[rev-vdW-DF2] CrW2NbAsP in Pm, #6, 2 + 2 superlattice (remark: doubtful: it includes the strain energy of another functional's geometry): formation energy = -0.15 eV atom⁻¹
[hybrid DFT (HSE06)] WSeTe, ultrathin sheet, two layers, turned 180°, Te over W (remark: doubtful): VBM depth below vacuum = 5.67 eV
[RPBE] yttrium orthotantalate in I-4m2, #119: calculated band-gap energy = 2.63 eV; vs observed: YTaO4 (phase not stated): optical gap = 5.1 eV (undoped, absorption and luminescence spectra)
[DFT-PBE] NiPtFePd in Pmmm, #47: lattice parameter along the a axis = 3.664 angstrom, lattice parameter b = 3.846 angstrom, lattice constant c = 3.870 angstrom, mass density = 12.67 g cm⁻³, mean nearest-neighbor separation = 2.656 angstrom, average distance d_avg from Pt to the 12 nearest atoms = 2.683 angstrom
[DFT (r2SCAN)] NbZrN2 in C2/m, #12: mean atomic volume = 11.3 Å^3/atom
[DFT-PBEsol] ordered Al0.5Ga0.5Sb in P3m1, #156: mean atomic volume = 28.9 Å^3/atom
[DFT (LDA)] MoTiN2 in P-6m2, #187: DOS within ~0.4 eV of EF = 0.341 states/eV per atom
[DFT (r2SCAN)] elemental lithium in Fm-3m, #225: mean atomic volume = 21.0 Å^3/atom; vs observed: volume = 21.35 Å³/atom (diffraction)
[DFT-PBEsol] TaNbSi2C4 in P3m1, 1 + 1 superlattice: formation energy = 0.11 eV atom⁻¹
[DFT-PBEsol] WTiSeS in P3m1, #156: formation energy = -0.63 eV atom⁻¹
[PBE+D3(BJ)] gallium monotelluride, ultrathin sheet, two layers, turned 180°, Te over Ga: calculated smallest valence-to-conduction band gap at the same k-point = 1.338 eV
[PW91] AlCo2Ti in P4/mmm, #123: DOS within ~0.4 eV of EF = 0.571 states/eV per atom, spin polarization around the Fermi energy = 34.35 %, largest single-site spin moment (m_max) = 0.540 μB; vs observed: AlCo2Ti (Fm-3m): ordered moment = 0.35 μB (for Co)
[DFT-PBE] AlGaO3 in Cm, #8 (remark: doubtful: it includes the strain energy of another functional's geometry): formation energy = -2.37 eV atom⁻¹
[DFT (LDA)] CdMgCu2Be8 in P-4m2, #115, 1 + 1 superlattice: calculated band-gap energy = 0.00 eV
[DFT-PBEsol] rutile SnO2 in P42/mnm (remark: doubtful): calculated band-gap energy = 1.01 eV; vs observed: band gap = 3.6 eV (bulk)
[DFT (r2SCAN)] AlGaCO in R3m, 4 + 4 superlattice (remark: doubtful: it includes the strain energy of another functional's geometry): formation energy = -0.91 eV atom⁻¹
[PBE+D3(BJ)] BiSbTe3, sheet, two layers, parallel, Te over a deeper Te: lattice parameter along the a axis = 4.300 angstrom, mean nearest-neighbor separation = 3.051 angstrom, thickness between the outermost atoms = 17.53 angstrom, centre-to-centre interlayer spacing = 10.07 angstrom
[DFT (LDA)] tungsten(IV) telluride, ultrathin sheet, two layers, turned 180°, Te over a hollow: calculated smallest valence-to-conduction band gap at the same k-point = 1.075 eV
[DFT (LDA)] ScLiSeS in P-6m2, #187, 1 + 1 superlattice: effective mass of electrons = 1.04 m₀
[DFT (r2SCAN)] AuYGe in P63mc, #186: lattice parameter along the a axis = 4.420 angstrom, lattice constant c = 7.415 angstrom, mass density = 9.491 g cm⁻³, mean nearest-neighbor separation = 2.735 angstrom, average distance d_avg from Ge to the 10 nearest atoms = 2.997 angstrom; vs observed: a = 4.41, c = 7.309 Å (diffraction)
[DFT (r2SCAN)] SnIn5AgCu in P4mm, #99, 1 + 1 superlattice: mean atomic volume = 22.7 Å^3/atom
[rev-vdW-DF2] iron dibromide, ultrathin sheet: formation energy = -0.58 eV atom⁻¹
[rev-vdW-DF2] tungsten(IV) sulfide, ultrathin sheet, two layers, turned 180°, S over S: bilayer E_bind per unit area = 0.269 J/m^2
[DFT-PBEsol] NbTaLi2O6 in R3, #146 (remark: doubtful): effective mass of electrons = 1.39 m₀